Computed values

crystal	space group	system	expt.	method	remark	result
rhombohedral InLiH$_2$F$_2$	R3m	at 4 GPa	-	PET-OMAD-S (machine-learned potential)	-	V/N 10.2 Å3/atom
hexagonal ordered W$_{0.75}$Mo$_{0.25}$Se$_2$	P-6m2	-	-	PBE0@PBE	-	calculated smallest valence-to-conduction band gap at the same k-point 2.453 eV
orthorhombic ordered In$_{0.75}$Ga$_{0.25}$	Cmmm	-	-	PET-OMat-S (machine-learned potential)	-	ΔE$_f$ 0.03 eV/atom
RbSO2F	P2_1/m, no. 11	under biaxial strain of -1% in the (001) plane	-	LDA	-	direction-averaged hole mass m$_h$ (harmonic mean) 3.416 m₀
tetragonal KMgP	P4/nmm	-4.5% biaxial strain parallel to (110), zero out-of-plane strain	-	HSE06@PBE	-	calculated smallest valence-to-conduction band gap at the same k-point 2.937 eV
BaAl2ZrO6	R32	at 4 GPa	-	PBE	-	unit-cell edge length a 5.351 Å; c 13.13 Å; theoretical density 5.790 g/cm3; mean nearest-neighbour (NN) spacing 1.997 Å
trigonal In$_3$GaSe$_3$S	P3m1	-	-	r2SCAN+rVV10	-	direction-averaged hole mass m$_h$ (harmonic mean) 0.263 m₀; G$_{VRH}$ 16.48 GPa; isotropic Young's modulus in the Voigt–Reuss–Hill (VRH) scheme 41.62 GPa; C11 79.26 GPa; C12 26.13 GPa
monoclinic CsHSO4	-	under biaxial strain of -1% in the (100) plane	-	HSE06@PBE	-	calculated smallest valence-to-conduction band gap at the same k-point 7.225 eV
monoclinic Ga$_3$AsP$_2$O$_{12}$	C2	ε$_{biax}$ = +0.8% in the (001) plane	-	r2SCAN	-	strain energy E$_s$ 0.088 meV atom⁻¹; mean in-plane stress (negative in compression) 0.527 GPa
trigonal In$_2$GaPAs$_2$	P3m1	-	-	PBE	-	G$_{VRH}$ 29.35 GPa; isotropic Young's modulus in the Voigt–Reuss–Hill (VRH) scheme 74.56 GPa; C11 95.17 GPa; C12 34.11 GPa; C13 29.20 GPa; C33 111.8 GPa
tetragonal YAlGe	I4$_1$md	-	YAlGe (Cmcm): volume = 20.31 Å³/atom (diffraction)	PBE	-	V/N 21.1 Å3/atom
CaMgZn4As4	P2/m	+0.75% shear strain between [100] and [010]	-	PBEsol	without LO-TO splitting	highest phonon wavenumber at q = 0 (without LO–TO splitting) 232 cm⁻¹
X1-Lu$_2$SiO$_5$	-	-2.25% biaxial strain parallel to (001), zero out-of-plane strain	-	PBE	-	mean nearest-neighbour (NN) spacing 1.825 Å; shortest bond length from Si to its first coordination sphere 1.612 Å; longest center-to-vertex distance in the Si coordination polyhedron 1.666 Å
α-quartz SiO2	P3221	-	volume = 12.54 Å³/atom (diffraction)	PBE	-	V/N 13.4 Å3/atom
hexagonal ordered Na$_{0.5}$Li$_{0.5}$S	P6$_3$/mmc	under uniaxial strain of -0.8% in the [1-100] direction	-	PBEsol	-	average Poisson strain 0.238 %
cubic Cs$_2$CdHgCl$_6$	Fm-3m	-	-	PBE	without LO-TO splitting	highest phonon wavenumber at q = 0 (without LO–TO splitting) 256 cm⁻¹
ZrSnSSe3	-	sheet	-	HSE03	doubtful: the run may have ended in a false, metastable or unconverged electronic or spin state	vacuum work function 6.32 eV
hexagonal NdIr$_3$B$_2$	P6/mmm	under uniaxial strain of -2.4% in the [11-20] direction	-	PBEsol	doubtful: the cell may not be fully relaxed	uniaxial stress σ (positive in tension) -6.006 GPa
trigonal Co$_5$Al$_2$Cu	P3m1	-	-	LDA	-	density of states within about 0.2 eV of the Fermi energy 0.881 states/eV per atom; spin polarization ratio near the Fermi energy -27.16 %; highest spin moment of any atom 1.518 μB
orthorhombic Ga$_2$AlP$_3$	Imm2	applied [001]–[100] shear of +6.75%	-	GFN1-xTB (tight binding)	-	strain energy E$_s$ 15.71 meV atom⁻¹; shearing stress 3.386 GPa
tetragonal ordered Zr$_{0.5}$Ti$_{0.5}$O$_2$	P-4m2	at 10 GPa	Zr0.5Ti0.5O2 (alloy, Pbcn) at ambient pressure: highest zone-centre phonon = 799 cm⁻¹ (Raman spectroscopy)	PBEsol	without LO-TO splitting	highest phonon wavenumber at q = 0 (without LO–TO splitting) 708 cm⁻¹
monoclinic Pd$_2$CoNiO$_4$	C2/m	-	-	HSE06	-	calculated E$_g$ 0.00 eV
rutile NiF$_2$	-	-	density = 4.72 g/cm³ (pycnometry in benzene), a = 4.651, c = 3.084 Å (tetragonal)	PBEsol	doubtful	theoretical density 5.037 g/cm3; mean nearest-neighbour (NN) spacing 1.950 Å; unit-cell edge length a 4.560 Å; c 3.066 Å; Ni-site bond length averaged over the 6 nearest neighbours 1.979 Å
rhombohedral Ga$_8$P$_5$As$_2$Sb	R3m	-	-	PBE+D3(BJ)	doubtful: it includes the strain energy of another functional's geometry	ΔE$_f$ -0.30 eV/atom